Computed values

* scotlandite (PbSO3): GGA-PBEsol (remark: without LO-TO splitting) maximum zone-center phonon frequency (no LO-TO splitting) 903 1/cm [lab value: highest zone-centre phonon = 935 cm⁻¹ (Raman)]
* Si5Ge7P16 [P1]: PET-OMAD-S (machine-learned potential) (remark: without LO-TO splitting) maximum zone-center phonon frequency (no LO-TO splitting) 502 1/cm
* RbBr [Pm-3m], biaxial ε_∥ = -1%, (001) plane: LDA (remark: without LO-TO splitting) maximum zone-center phonon frequency (no LO-TO splitting) 93 1/cm [lab value: RbBr (Fm-3m): highest zone-centre phonon = 88 cm⁻¹ (film, far-infrared transmission)]
* Sb2SSeTe [R3m]: PBE+D3(BJ) (remark: without LO-TO splitting) maximum zone-center phonon frequency (no LO-TO splitting) 212 1/cm
* AgNO3 [R3m], fixed KNO3 cell: GGA-PBE (remark: without LO-TO splitting) maximum zone-center phonon frequency (no LO-TO splitting) 1281 1/cm
* FePI [Pmn21]: SevenNet-0 (machine-learned potential) (remark: without LO-TO splitting) maximum zone-center phonon frequency (no LO-TO splitting) 363 1/cm
* Be [P63/mmc], under 16 GPa pressure: GGA-PBEsol (remark: without LO-TO splitting) maximum zone-center phonon frequency (no LO-TO splitting) 804 1/cm
* ordered Hf0.5Zr0.5O2 [P-4m2], +3% biaxial (100) strain at constant perpendicular cell length: GGA-PBEsol (remark: without LO-TO splitting) maximum zone-center phonon frequency (no LO-TO splitting) 618 1/cm